First-principles data

| formula | space group | system | method | direction-averaged hole mass m_h (harmonic mean) [m_0] | strain energy [meV per atom] | average in-plane stress (tensile positive) [GPa] | experiment |
|---|---|---|---|---|---|---|---|
| β-SnSe | Cmcm | -1.5% biaxial strain in the (001) plane | rVV10 | 0.085 | 2.386 | -0.925 | unstrained SnSe (orthorhombic Pnma (layered, black-phosphorus-like)): hole mass 0.2 m_e (Shubnikov-de Haas oscillations) |